First-principles data

Calculations on CsZnInAs₂ in P2₁/c with HSE06+D3 yield a calculated band gap of 0.73 eV.
Calculations on K₂ZrO₃ in Cmc2₁ with HSE06+D3 yield a calculated band gap of 5.49 eV.
Calculations on SrRhIrP₂ in P3₂21 with hybrid DFT (HSE06) yield a calculated band gap of 0.62 eV.
With DFT (r2SCAN), we obtain for IrAlSi in Cmce (remark: without spin-orbit coupling) a calculated band gap of 0.00 eV.
With r2SCANh, we obtain for trirutile ZnTa₂O₆ a calculated band gap of 4.31 eV. In the lab, ZnTa2O6 (Pbcn) shows a band gap of 4.36 eV.
Calculations on Zn4Ga5Al3O16 in R3m with hybrid DFT (HSE06) yield a calculated band gap of 4.13 eV.
With DD-r2SCANH with spin-orbit coupling, we obtain for BaMgTe₂O₇ in Ama2 a calculated band gap of 5.09 eV.
Calculations on SrCdO₂ in Pnma with DFT (r2SCAN) yield a calculated band gap of 1.19 eV.
With DFT (r2SCAN), we obtain for Sc₂₃VO₃₂ in P4/mmm a calculated band gap of 0.00 eV.
Calculations on GaGeSe in R3̄m with hybrid DFT (HSE06) yield a calculated band gap of 1.06 eV.
With DD-r2SCANH with spin-orbit coupling, we obtain for Sb₃AsS₆ in Pmc2₁ a calculated band gap of 1.42 eV.
Calculations on GaSe₂ in P2₁/c with hybrid DFT (HSE06) yield a calculated band gap of 1.17 eV.
Calculations on LiInSi in P6₃mc with hybrid DFT (HSE06) yield a calculated band gap of 0.44 eV.
Calculations on delafossite CuCoO₂ in R3̄m with r2SCAN+U+rVV10 yield a calculated band gap of 1.33 eV.
With hybrid DFT (HSE06), we obtain for Bi12GeO20 in I23 a calculated band gap of 3.71 eV. Experimentally, it has a band gap of 3.2 eV.
With hybrid DFT (HSE06), we obtain for SrLaAgTe₃ in Pnma a calculated band gap of 1.61 eV.
Calculations on 4H-SnS₂ in P6₃mc with HSE06+D3 yield a calculated band gap of 2.00 eV. When SnS2 (P63mc) is measured, the band gap is 2.22 eV (4-layer polytype, optical absorption).
Calculations on K₇GeO₄(PO₄) in P2₁ with hybrid DFT (HSE06) yield a calculated band gap of 4.45 eV.
Calculations on CdZnP4 in Pc with hybrid DFT (HSE06) yield a calculated band gap of 2.13 eV.
With r2SCANh, we obtain for CdSnP8 in P-1 a calculated band gap of 0.24 eV.
Calculations on Y₂Be₃B₆O₁₅ in Cc with r2SCAN+rVV10 yield a calculated band gap of 5.60 eV.
With DD-RSH-CAM with spin-orbit coupling, we obtain for Al₅BiSb₄ in R3m a calculated band gap of 1.00 eV.
Calculations on HoOs₃IrP₁₂ in R3̄ with hybrid DFT (HSE06) (remark: 4f levels left out) yield a calculated band gap of 0.22 eV.
Calculations on Ag₂CdGeTe₄ in I4̄m2 with hybrid DFT (HSE06) yield a calculated band gap of 0.00 eV.
Calculations on LiMgAlF₆ in P312 with DD-RSH-CAM yield a calculated band gap of 14.99 eV.
With r2SCAN+rVV10, we obtain for In2GaAlSiTe4 in P1 a calculated band gap of 1.63 eV.
Calculations on ordered CdTe₀.₅S₀.₅ in I4̄2d with hybrid DFT (HSE06) yield a calculated band gap of 1.59 eV.
Calculations on ScIn₂S₄ in Imma with r2SCAN+rVV10 yield a calculated band gap of 0.00 eV.
Calculations on Ba₃BN₃ in P6₃/m with hybrid DFT (HSE06) yield a calculated band gap of 0.81 eV.
Calculations on Cs₂CaGeCl₆ in Fm3̄m with hybrid DFT (HSE06) yield a calculated band gap of 4.71 eV.
Calculations on Mg3WO6 in Pc with r2SCAN+U yield a calculated band gap of 3.77 eV.
With DFT (r2SCAN), we obtain for Mn₂FeAl in Imm2 a calculated band gap of 0.00 eV.